Calculated properties

Rh2O3 in R-3c, (0001) surface, 4.7 Å film | PBE | calculated band gap E_g 0.00 eV; vs observed: bulk Rh2O3 (I, R-3c): band gap 1.4 eV
(010) TlAgSe surface in Pnma, orthorhombic, slab thickness = 4.6 Å | PBE0@PBE | calculated band gap E_g 2.37 eV
(11-20) HgMgSe₂ surface in R3m, rhombohedral, slab thickness = 10.7 Å | HSE06@PBE | calculated band gap E_g 1.91 eV
In₄Ag₃Sb in Pm, monoclinic | PW91 | calculated band gap E_g 0.00 eV
(100) epsilon-SnAg₃ surface in Pmmn, orthorhombic, slab thickness = 9.5 Å | AM05 | calculated band gap E_g 0.00 eV; vs observed: bulk SnAg3 (Pmmn): band gap 0 eV (a metal, no gap)
CuPt-ordered InGaAs2 in R3m, (11-20) surface, 8.4 Å film | HSEsol | calculated band gap E_g 1.51 eV; vs observed: Ga0.5In0.5As (alloy, F-43m): band gap 0.72 eV (polycrystal, 300 K, direct, n = 5e16 to 2.5e18 cm-3, photoconductivity)
SbSeI in Pnma | HSE06@PBE | calculated band gap E_g 1.95 eV; vs observed: band gap 1.7 eV
Ga₂TeSe in P-3m1, trigonal | PBE+D3(BJ) | calculated band gap E_g 0.29 eV; vs observed: GaTe0.5Se0.5 (alloy, monoclinic, C2/m): band gap 1.8 eV (nanostructure, photoluminescence)